Calculated properties

| formula | space group | experiment | theory | result |
|---|---|---|---|---|
| Ba2Ti2SiO8 | Pna21 | - | HSE06 hybrid DFT | theoretical minimum direct band gap 5.57 eV |
| rhombohedral sodium lead chloride NaPbCl3 | R-3, No. 148 | - | HSE06 hybrid DFT | theoretical minimum direct band gap 4.55 eV |
| triclinic ICl3 | P-1, No. 2 | - | HSE06 hybrid DFT | theoretical minimum direct band gap 2.57 eV |
| PbFCl-type ZrOS | - | ZrOS (cubic, P213): density = 4.87 g/cm³ | HSE06 hybrid DFT | theoretical minimum direct band gap 1.60 eV; density 5.68 g/cc; energy relative to the most stable decomposition products 27 meV atom⁻¹ |
| LiBrF2 | C2 | - | r2SCAN meta-GGA | theoretical minimum direct band gap 2.91 eV |
| orthorhombic Ge4Ir6As4S9 | Cmc21, No. 36 | - | HSE06 hybrid DFT | theoretical minimum direct band gap 2.20 eV |
| tetragonal copper zinc aluminum sulfide CuZn2AlS4 | I-4, No. 82 | - | HSE06 hybrid DFT | theoretical minimum direct band gap 2.98 eV; density 3.76 g/cc; energy relative to the most stable decomposition products 5 meV atom⁻¹ |
| orthorhombic mercury zinc selenide HgZn3Se4 | Pmm2, No. 25 | - | HSE06 hybrid DFT | theoretical minimum direct band gap 1.45 eV; density 6.01 g/cc; energy relative to the most stable decomposition products 11 meV atom⁻¹ |
| Li2O2 | P-6m2 | Li2O2 (P63/mmc): optical gap = 3.0 eV (powder, 295 K, UV/Vis diffuse reflectance), density = 2.31 g/cm³ | HSE06 hybrid DFT | theoretical minimum direct band gap 4.73 eV; density 2.32 g/cc |
| hexagonal Zn4TeCl6 | P63mc, No. 186 | - | HSE06 hybrid DFT | theoretical minimum direct band gap 4.61 eV; theoretical band gap including spin-orbit coupling 4.43 eV |
| rhombohedral indium gallium hafnium sulfide InGaHfS5 | R3m, No. 160 | - | r2SCAN+rVV10 | theoretical minimum direct band gap 1.62 eV |
| trigonal Zn3O2(OH)2 | P-3m1, No. 164 | - | HSE06 hybrid DFT | theoretical minimum direct band gap 0.43 eV |
| orthorhombic lithium nickel phosphide Li2NiP2 | Cmcm, No. 63 | - | HSE06 hybrid DFT | theoretical minimum direct band gap 1.87 eV |
| orthorhombic ZnSi2As2 | P2221, No. 17 | - | r2SCAN meta-GGA | theoretical minimum direct band gap 0.96 eV |
| hexagonal rubidium cadmium oxide Rb6CdO4 | P63mc, No. 186 | - | HSE06 hybrid DFT | theoretical minimum direct band gap 2.76 eV |
| monoclinic PbBrCl3 | P21/m, No. 11 | - | HSE06 hybrid DFT | theoretical minimum direct band gap 3.18 eV |
| orthorhombic osmium selenide OsSe2 | Pnnm, No. 58 | - | HSE06 hybrid DFT | theoretical minimum direct band gap 1.15 eV |
| tetragonal TlHS | I4/m, No. 87 | - | HSE06 hybrid DFT | theoretical minimum direct band gap 1.43 eV; density 5.80 g/cc; energy relative to the most stable decomposition products 28 meV atom⁻¹ |
| triclinic CsSbAsF7 | P1, No. 1 | - | PBE0 | theoretical minimum direct band gap 6.82 eV; density 3.78 g/cc |
| Cs2SnF6 | P-3m1 | - | HSE06 hybrid DFT | theoretical minimum direct band gap 8.05 eV |
| orthorhombic sodium lithium uranium oxide NaLiUO4 | Pnma, No. 62 | - | HSE06 hybrid DFT | theoretical minimum direct band gap 3.99 eV; theoretical band gap including spin-orbit coupling 3.49 eV |
| tetragonal CsSb4F13 | I-4, No. 82 | - | HSE06 hybrid DFT | theoretical minimum direct band gap 6.32 eV |
| monoclinic ZnH2C4O6 | C2, No. 5 | - | r2SCAN meta-GGA | theoretical minimum direct band gap 5.53 eV |
| tetragonal potassium thallium aluminum telluride KTlAl2Te4 | I-4, No. 82 | - | HSE06 hybrid DFT | theoretical minimum direct band gap 2.90 eV; theoretical band gap including spin-orbit coupling 2.31 eV |
| rhombohedral MgHgP2S6 | R3, No. 146 | - | HSE06 hybrid DFT | theoretical minimum direct band gap 2.96 eV |
| KN3 | C2/m | - | HSE06 hybrid DFT | theoretical minimum direct band gap 5.29 eV |
| triclinic (NO2)AgF4 | P-1, No. 2 | - | HSE06 hybrid DFT | theoretical minimum direct band gap 3.72 eV |
| rhombohedral WSi2P4 | R3m, No. 160 | - | HSE06 hybrid DFT | theoretical minimum direct band gap 0.78 eV |
| monoclinic calcium cobalt platinum oxide CaCo2PtO6 | C2/m, No. 12 | - | r2SCAN meta-GGA | theoretical minimum direct band gap 1.98 eV |
| tetragonal K2PbP4O12 | I-4, No. 82 | - | HSE06 hybrid DFT | theoretical minimum direct band gap 6.82 eV |
| TlGeBr3 | R3c | - | HSE06 hybrid DFT | theoretical minimum direct band gap 2.29 eV |
| monoclinic calcium rhodium oxide Ca3Rh2O6 | C2/m, No. 12 | - | HSE06 hybrid DFT | theoretical minimum direct band gap 3.43 eV |